Calculated properties

## MnNi3Li3O8 (C2/m, No. 12)
r2SCAN+U results
largest atomic magnetic moment: 2.56 μ_B
μ_0M_s: 0.35 T
magnetic energy difference ΔE = E_other − EFM (lowest-energy other order): -22 meV per magnetic atom

## germanium difluoride (P2_1/c, No. 14)
r2SCAN+rVV10 results
net magnetization: 0.0 μ_B/atom

## ZnNdCsO3 (P6_3/mmc, No. 194)
r2SCAN results
remark: 4f moments left out
net magnetization: 0.0 μ_B/atom

## AuBiK2O4 (C2/m, No. 12)
r2SCAN results
shear modulus G: 20 GPa
elastic modulus: 53 GPa

## Sc2Sn (Pnma)
r2SCAN results
density: 5.03 g cm⁻³
decomposition energy ΔEd (compound minus competing phases): 43 meV per atom
cohesive energy (E_coh): 4.40 eV atom⁻¹
electronic DOS g(EF): 0.71 per eV per atom

## VLiO2 (C2/m, No. 12)
r2SCAN+U results
computed band gap: 1.0 eV

## Bi2MnGaO6 (Cm)
HSE06 results
bandgap calculated with the HSE06 hybrid functional: 1.62 eV

## Co2Li3O6 (Fdd2, No. 43)
r2SCAN+U results
remark: the magnetic order is undecided
net magnetization: 0.1 μ_B/atom

## BiHg3Se4Cl (P63mc)
r2SCAN+D4 results
V/N: 28 Å3/atom

## Ba2Si6P6S5 (C2, No. 5)
r2SCAN+rVV10 results
density: 3.18 g cm⁻³
decomposition energy ΔEd (compound minus competing phases): 104 meV per atom
cohesive energy (E_coh): 4.44 eV atom⁻¹

## V5Li3O8 (P1, No. 1)
r2SCAN+U results
computed band gap: 0.3 eV

## Cr2GaC MAX phase (P63/mmc), no spin
r2SCAN results
B0: 205 GPa
observed: Cr2GaC (MAX phase, P63/mmc): bulk modulus 188 GPa

## FeLaTeO6 (P-31c, No. 163)
HSE06 results
computed smallest direct gap: 3.86 eV
density: 5.71 g cm⁻³
decomposition energy ΔEd (compound minus competing phases): -35 meV per atom

## CoMnP (F-43m, No. 216)
PBE results
E_f: -0.4 eV atom⁻¹

## TlAuTe (Pmma)
r2SCAN+rVV10 results
shear modulus G: 8 GPa
elastic modulus: 21 GPa

## AlMg2BiO6 (R3, No. 146)
r2SCAN results
E_f: -2.3 eV atom⁻¹

## RbNaCu2O4 (Cmmm)
r2SCAN+rVV10 results
density: 3.93 g cm⁻³
decomposition energy ΔEd (compound minus competing phases): 54 meV per atom
cohesive energy (E_coh): 3.82 eV atom⁻¹

## AuLi3C4 (R32, No. 155)
r2SCAN results
V/N: 13 Å3/atom

## Li6O(PO4)Cl (F-43m)
r2SCAN results
computed band gap: 6.3 eV

## Ni7Mg2LaB2 (R-3m, No. 166)
r2SCAN results
B0: 129 GPa

## VTiBr2Cl2 (P2/c, No. 13)
r2SCAN+U+rVV10 results
largest atomic magnetic moment: 2.47 μ_B
μ_0M_s: 0.00 T
magnetic energy difference ΔE = E_other − EFM (lowest-energy other order): -130 meV per magnetic atom

## Sr2PI (R-3m)
HSEsol results
V/N: 34 Å3/atom

## Tl3Ge2F11 (Immm, No. 71)
r2SCAN results
net magnetization: 0.0 μ_B/atom

## Co4YLi (F-43m, No. 216)
r2SCAN results
computed band gap: 0.0 eV

## kyawthuite (BiSbO4) (C2/c)
r2SCAN results
V/N: 13 Å3/atom
observed: volume 12.86 Å³/atom (293 K, diffraction)

## PaCoGe (F-43m)
r2SCAN results
Debye average elastic wave velocity (vm): 2.58 km s⁻¹
longitudinal sound velocity along the fastest direction: 5.24 km s⁻¹
minimum sound velocity over all directions: 1.92 km s⁻¹
acoustic impedance Z (polycrystal): 49.2 MRayl
Cahill minimum thermal conductivity κ_min at 300 K: 0.68 W/m-K

## manganese(III) fluoride (R-3, No. 148)
PBE+U results
V/N: 14 Å3/atom
observed: MnF3 (C2/c): volume 12.55 Å³/atom (diffraction)

## beta-InCl (Cmcm)
r2SCAN+rVV10 results
E_f: -0.9 eV atom⁻¹
observed: InCl (P213): formation enthalpy -186 kJ/mol (298 K)

## CaSc2I6 (P312)
HSE06 results
computed band gap: 1.2 eV

## WCrO4 (P-1, No. 2)
PBE results
E_f: -2.0 eV atom⁻¹

## TaRb2F6 (I4/mmm, No. 139)
r2SCAN+rVV10 results
E_f: -3.2 eV atom⁻¹

## Sn2Al2Sm (P-3m1, No. 164)
r2SCAN results
density: 5.69 g cm⁻³
decomposition energy ΔEd (compound minus competing phases): 125 meV per atom
electronic DOS g(EF): 0.31 per eV per atom